Computed values

rubidium nickel tribromide [P6$_3$/mmc, No. 194] / r2SCAN+rVV10 / average volume per atom: 28.2 Å³ per atom; vs measured: volume 28.40 Å³/atom (diffraction)
Eu$_2$PF$_2$ [P$\bar{3}$m1, No. 164] / r2SCAN meta-GGA / average volume per atom: 19.8 Å³ per atom
Ga$_5$V$_2$ [P4/mbm, No. 127] / DFT (PBE) / average volume per atom: 15.5 Å³ per atom; vs measured: volume 15.47 Å³/atom (diffraction)
strontium chlorate [Fdd2, No. 43] / r2SCAN meta-GGA / average volume per atom: 15.1 Å³ per atom
Sr2CrSbO6 [Fm-3m] / DFT (PBE) / average volume per atom: 12.6 Å³ per atom
EuAu5 [P6/mmm] / DFT (PBE) / average volume per atom: 21.6 Å³ per atom; vs measured: volume 20.53 Å³/atom (diffraction)
CaAgO$_2$ [C2/m, No. 12] / r2SCAN meta-GGA / average volume per atom: 13.7 Å³ per atom
ReMoCl$_7$ [P2/c, No. 13] / r2SCAN+U+rVV10 / average volume per atom: 23.7 Å³ per atom
kyawthuite (BiSbO4) [C2/c] / r2SCANh / average volume per atom: 13.0 Å³ per atom; vs measured: volume 12.86 Å³/atom (293 K, diffraction)
Zn$_4$Ba [I4/mmm, No. 139] / r2SCAN meta-GGA / average volume per atom: 21.8 Å³ per atom
AuK$_3$H$_5$ [I4/mcm, No. 140] / DFT (PBEsol) / average volume per atom: 17.6 Å³ per atom
KRbO [Pnma, No. 62] / r2SCAN+rVV10 / average volume per atom: 20.7 Å³ per atom